InPS4 (space group I-4), +0.5% uniaxial strain along [001] by PET-OMat-S (machine-learned potential) -> atomic volume 26 Å3/atom; vs measured: unstrained InPS4 (I-4): volume 23.87 Å³/atom (diffraction)
Ba2Lu2O5 (space group P4/mmm), at 4 GPa by r2SCAN+SOC -> calculated bandgap 2.1 eV
HfPdPtAu (space group F222) by PET-OMAD-S (machine-learned potential) -> atomic volume 16 Å3/atom
Zr3Ga5 (space group Pmmm) by HSE12 -> calculated bandgap 0.0 eV
BGaAl3As5 (space group Imm2) by DFT (PBEsol) -> electron effective mass m* 0.19 m_0
Sr₄Te₃ (space group R3̄m) by HSE06 hybrid DFT -> atomic volume 41 Å3/atom
Ge3C (space group P3m1), -1.6% biaxial strain in the (10-10) plane by r2SCAN+rVV10 -> electronic DOS in a window of about ±0.2 eV centered on the Fermi energy 0.150 states/eV per atom, mean Fermi velocity ⟨vF⟩ 4.157 10⁵ m/s, ΔE vs. the undeformed cell 6.663 meV/atom, avg. in-plane stress (+ = tension) -3.903 GPa
Hf₃V₃C₂N₄ (space group P3m1) by N12 -> atomic volume 10 Å3/atom
BaSr2Mg (space group P4mm) by OFR2 -> electronic DOS in a window of about ±0.2 eV centered on the Fermi energy 1.171 states/eV per atom, mean Fermi velocity ⟨vF⟩ 2.552 10⁵ m/s
Sc₂C₃N₆ (space group C2/m) by r2SCAN meta-GGA -> formation enthalpy -0.9 eV/atom
CuGaGe (space group F-43m) by HSE06 hybrid DFT -> lowest optical phonon frequency at Γ (imaginary shown as negative) 137.7 cm-1
AgIF₆ (space group Fm3̄m) by SCAN0 -> calculated minimum direct band gap 4.945 eV
Rb3KI8 (space group Cm) by DFT (PBEsol) (remark: doubtful) -> mean electronic dielectric constant ε∞ 6.949, static refractive index n(0) averaged over directions 2.636
GeSbTe₃ (space group R3m) by DFT-LDA (remark: without LO-TO splitting) -> top zone-centre optical mode 186 cm-1
Sn₃NiN (space group Cmcm) by HSE06 hybrid DFT -> lowest optical phonon frequency at Γ (imaginary shown as negative) -199.6 cm-1
Ga4PAsSb2 (space group Pmm2) by DFT (PBEsol) -> Debye temperature derived from elastic moduli 292.8 K